Benchmark for beta-HfNi3

Formation energy
- calculated, r2SCAN meta-GGA: -0.5 eV/atom
- expt.: -200 kJ/mol, or -0.52 eV per atom (formation enthalpy)